Calculated properties

crystal	symmetry	case	theory	remark	result	lab value
Ba2AuS2Cl	C2/m	-	AM05	doubtful: the cells may differ in a second way, such as a distortion that only some of them made, so their differences needn't come from the stated change	calculated energy band gap 2.49 eV	-
Mo6CoRh	Pm-3	-	SCAN	-	net magnetic moment μ 0.33 μ_B/atom	-
Ca6Ge2O	P21/c, no. 14	S substituting for O, sublattice concentration 1/4	mBEEF	-	calculated largest gap near E_F 0.477 eV; calculated HOMO-LUMO gap 0.477 eV	-
PbGe3STe2Se	Cm, no. 8	-	WC	doubtful: the cell and its end members may not have kept one structure	formation energy referenced to the Cm phases of PbGe3SSe3 and PbGe3STe3 4.856 meV per atom	-
In2ZrSc9	P4/mmm, no. 123	Hf substituting for Sc (site 1 of 4), sublattice concentration 1/18	MS-PBEl	doubtful: it includes the strain energy of another functional's geometry	ΔE_sub 0.00 eV	-
CoScBN(1 0 0)	P4/nmm, no. 129	t_film = 8.2 Å	vdW-DF3-opt2	-	density of states within about 0.2 eV of the Fermi energy 0.462 states/eV per atom	-
ZrCaP2	R-3m, no. 166	-	DFT-HSE06	-	density of states within about 0.4 eV of the Fermi energy 0.090 states/eV per atom	-
LuSBr	Pmmn, no. 59	-	HSE06+D3(BJ)	-	calculated largest gap near E_F 3.805 eV; calculated HOMO-LUMO gap 3.805 eV	-
PtHfSe3Te	C2/m, no. 12	ultrathin sheet, 1-layer	r2SCAN+rVV10	doubtful	work function 4.93 eV	-
SnHgTl2Te4(1 0 0)	I-42m, no. 121	t_film = 16.8 Å	DFT-HSE06	-	average nearest-neighbor distance 2.966 Å; film thickness measured between the outermost atomic centers 15.96 Å; shortest interatomic contact 2.753 Å	-
Mo3WNb	I4mm, no. 107	-	DFT-r2SCAN	-	volume 16.1 Å3/atom	-
MgLaAgIn	F-43m	Cd substituting for In, 1 in 8	HLE17	-	density of states within about 0.4 eV of the Fermi energy 1.055 states/eV per atom	-
InAuZr	-	(10-10)-cut slab, ca. 12 Å thick, in the ordered crystal's own setting	DFT-r2SCAN	-	calculated energy band gap 0.00 eV	-
Bi2Sb4Se3Te6	Cm	-	r2SCAN+D3(BJ)	-	E_f -0.24 eV/atom	-
Nb4SiBi2	I4/mcm	-	GAM	doubtful: it includes the strain energy of another functional's geometry	E_f -0.35 eV/atom	-
AlFeLa2O6	I4/m, no. 87	Zn substituting for Fe, sublattice concentration 1/4	DFT-r2SCAN	not the ground state	lattice parameter a 5.450 Å; lattice parameter c 7.741 Å; average nearest-neighbor distance at the 6-coordinate dopant site 2.057 Å; volume change per atom -0.146 %	-
Pt5Fe(1 1 0)	P4/mmm, no. 123	t_film = 7.7 Å	DFT-r2SCAN	-	spin polarization near E_F -15.53 %; largest local magnetic moment (spin contribution) 3.554 μB	-
La2Zn3Al6	P-62m	(10-10) surface, 13.4 Å film	DFT-r2SCAN	-	work function 3.69 eV	-
Ti4SnC2P	P-6m2	(11-20) surface, 7.9 Å film	DFT (LDA)	doubtful: it includes the strain energy of another functional's geometry	surface energy per unit area 2.54 J/m²	-
Cs2MgMnCl6	I4/mmm	-	PBEsol+DMFT	-	largest long-lived d-shell local moment in the paramagnetic state 4.876 μB; largest unscreened (instantaneous) d-shell local moment 4.888 μB	-
AuCo2Sc4(0001)	R-3m, no. 166	t_film = 7.1 Å	DFT-HSE06	doubtful: it includes the strain energy of another functional's geometry	surface energy per unit area 1.30 J/m²	-
Al2Ga6N7P	P3m1, no. 156	As substituting for N (site 3 of 7), 14.3% As-doped	DFT-r2SCAN	-	density of states within about 0.4 eV of the Fermi energy 0.068 states/eV per atom	-
CsGdZnTe3	Cmcm	-	DFT-PBEsol	-	calculated largest gap near E_F 0.722 eV; calculated HOMO-LUMO gap 0.722 eV	band gap 2.13 eV (single crystal, single-crystal optical absorption)
2H-TaS2	P63/mmc, no. 194	Ge substituting for S, sublattice concentration 1/16	vdW-DF2	-	density of states within about 0.4 eV of the Fermi energy 0.653 states/eV per atom	-
Gd3MgO	R-3m, no. 166	Mn substituting for Mg, sublattice concentration 1/6	DFT-HSE06	-	cell spin magnetic moment 4.559 μB; largest local magnetic moment (spin contribution) 7.115 μB	-
Ga6FeY2(1 1 1)	Fm-3m, no. 225	t_film = 9.9 Å	DFT-r2SCAN	-	density of states within about 0.2 eV of the Fermi energy 0.412 states/eV per atom; largest local magnetic moment (spin contribution) 2.668 μB	-
AuV5	P2/m, no. 10	-	DFT-HSE06	-	calculated energy band gap 0.00 eV	-
Cu3NiSc4(1 1 0)	P4/mmm, no. 123	t_film = 6.7 Å	DFT-HSE06	-	calculated energy band gap 0.00 eV	-
Ni3PtSr2Sb4	P-4m2, no. 115	neutral Ni-site vacancy (4-fold site), cell size N_atoms = 30	DFT-r2SCAN	-	average nearest-neighbor outward relaxation at the defect site 0.134 Å; maximum change in position of a host atom 0.185 Å	-
Cu5Ge	R32	neutral N interstitial, 24-atom cell	DFT-r2SCAN	-	maximum change in position of a host atom 0.264 Å	-
HfZn2O4	Imma, no. 74	Cd substituting for Zn (4-fold site), sublattice concentration 1/8	DFT-PBEsol	-	calculated largest gap near E_F 1.929 eV; calculated HOMO-LUMO gap 1.929 eV	-
GaYSe2(11-20)	R-3m, no. 166	t_film = 8.1 Å	BEEF-vdW	-	E_vac − E_VBM 4.59 eV	-